DFT results

Crystal & Symmetry & Case & Functional & Remark & Result & experiment \\
\hline
Pt₅Al₃ & #65 & - & PET-OMat-S (machine-learned potential) & - & enthalpy of formation -0.91 eV per atom & Pt5Al3 (Pbam): formation enthalpy -704 kJ/mol (quoted from the de Boer and Pretorius compilations) \\
Al₂TeS & #160 & on the lattice of Ga2TeS & HSE06 hybrid DFT & - & near-Fermi-level density of states (DOS, window half-width ≈ 0.2 eV) 0.160 states/eV per atom; ⟨v_F⟩ 6.589 10⁵ m/s & - \\
SnSi₉ & #44 & - & DFT-LDA & - & volume per atom 20.8 A^3/atom & - \\
Cs₂SnCd₂Te₄ & #12 & - & r2SCAN meta-GGA & - & enthalpy of formation -0.80 eV per atom & - \\
Ti₈Pd & #139 & - & EAM (force field) & doubtful: it relaxed to a cell whose proportions differ from the given one's by over 8% & lowest Γ-point phonon frequency excluding acoustic modes (imaginary reported as negative) 26.78 cm-1 & - \\
BaP & #189 & - & DFT (PBEsol) & - & lowest Γ-point phonon frequency excluding acoustic modes (imaginary reported as negative) 68.69 cm-1; average κ_L at 300 K 1.950 W/mK; κ_L (⊥ c, 300 K) 1.980 W/mK; phonon thermal conductivity along the c-axis at 300 K 1.891 W/mK; isotopically pure lattice thermal conductivity κ_pure at 300 K, averaged over x, y and z 1.954 W/mK & - \\
WNi₄ & #166 & on the lattice of WPd4 & r2SCAN meta-GGA & - & mean nearest-neighbour (NN) spacing 2.701 angstrom; ⟨d_NN⟩ (Ni site, 12-fold coordination) 2.774 angstrom & - \\
PdTeSe₄ & #10 & - & r2SCAN meta-GGA & - & calculated band gap 0.00 eV & - \\
Ag₂HgGeS₂Se₂ & #5 & - & MS1 & - & volume per atom 24.8 A^3/atom & - \\
cubic BaZrO₃ & #221 & +3% shear strain between [110] and [001] & HISS+SOC & - & calculated band gap 5.32 eV & unstrained BaZrO3 (perovskite, Pm-3m): band gap 5.0 eV (powder, optical spectroscopy) \\
GeSn6C & P3m1 & - & GFN1-xTB (tight binding) & - & volume per atom 26.6 A^3/atom & - \\
MgSc₂O₄ & #63 & - & DFT (PBEsol) & - & volume per atom 10.8 A^3/atom & - \\
Hf₃WN₄ & #65 & - & DFT-LDA & - & enthalpy of formation -1.75 eV per atom & - \\
Y2Zr2O7 & C2/m & - & DD-RSH-CAM & - & calculated min. direct gap 7.605 eV & - \\
TaMoPt2Al4 & Pmmm & - & HSEsol & - & volume per atom 14.9 A^3/atom & - \\
W₃Rh₅ & #38 & - & r2SCAN+SOC & - & volume per atom 14.4 A^3/atom & - \\